Computed values

Within SevenNet-0 (machine-learned potential), Mg2SnSiAs4 (I-4) is found to have an elastic tensor component C44 of 17.81 GPa.

AlIn3N4 (Cm) ((010) in-plane biaxial strain of -1.5%) was studied in DFT-LDA (remark: doubtful), where its harmonic average of the effective mass of holes over crystal directions equals 0.346 mₑ.

Within SCAN, TiIr3Al8 (Cmmm) is found to have a theoretical energy gap of 0.00 eV.

Within DFT (PBE), ZrSiC2 (P63mc) is found to have an average volume per atom of 13.5 Å³ per atom.

LiGaNCl (R3m) was studied in PBE+D3(BJ), where its lowest Γ-point phonon frequency excluding acoustic modes (imaginary reported as negative) equals 34.69 cm-1.

Experiment gives TiCu (P4/mmm) a volume of 14.08 Å³/atom (diffraction). TiCu (R-3m) was studied in DFT (PBE), where its average volume per atom equals 14.5 Å³ per atom.

Ge3SnTi2O9 (P4/mmm) was studied in LAK, where its effective mass of electrons equals 0.32 mₑ.

Within r2SCAN meta-GGA, Ba3HfTi2O9 (Pmm2) is found to have an average volume per atom of 13.5 Å³ per atom.

Within GFN1-xTB (tight binding), Sn2Si3Ge5 (R3m) is found to have a Voigt–Reuss–Hill shear modulus of 30.20 GPa, an aggregate Young's modulus Y (VRH) of 78.97 GPa, an elastic tensor component C11 of 112.0 GPa, an elastic tensor component C12 of 47.85 GPa, an elastic tensor component C13 of 42.22 GPa and an elastic tensor component C33 of 126.3 GPa.

InAlNSb (P3m1) was studied in PET-MAD-S 1.6 (machine-learned potential), where its elastic tensor component C44 equals 30.73 GPa, its Hill-averaged Poisson ratio equals 0.312, its longitudinal acoustic velocity (polycrystalline average) equals 4.586 km/s, its polycrystalline shear wave velocity equals 2.398 km/s and its Debye temperature Θ_D from the average sound velocity equals 286.9 K.

Within DFT (PBE), KNi2In9 (P6/mmm) ((11-20) in-plane biaxial strain of -2%) is found to have an average DOS within approximately ±0.4 eV of the Fermi level of 0.347 states/eV per atom.

Within BLYP+D3(BJ), moschelite (HgI) (I4/mmm) (+1.5% uniaxial strain along [100], other dimensions held) (remark: doubtful) is found to have an effective mass of electrons of 0.13 mₑ.

Within DFT (PBE), CdHgSSe (P3m1) (+1.5% uniaxial strain along [11-20]) is found to have a mean lateral strain ε_lat of -0.538 %.

Rb2PtC2 (P-3m1) (cell parameters taken from K2PtC2) was studied in optB88-vdW (remark: doubtful), where its harmonic average of the effective mass of holes over crystal directions equals 0.368 mₑ.

When Bi0.5Na0.5TiO3 (rhombohedral perovskite, R3c) is measured, the band gap is 3.3 eV. Within GW (G0W0@PBE), NaBiTi2O6 (P4mm) is found to have a theoretical energy gap of 3.99 eV.

Si5C7 (Cm) (+1% biaxial strain in the (010) plane, other dimensions held) was studied in r²SCAN+D3(BJ), where its average DOS within approximately ±0.4 eV of the Fermi level equals 0.089 states/eV per atom.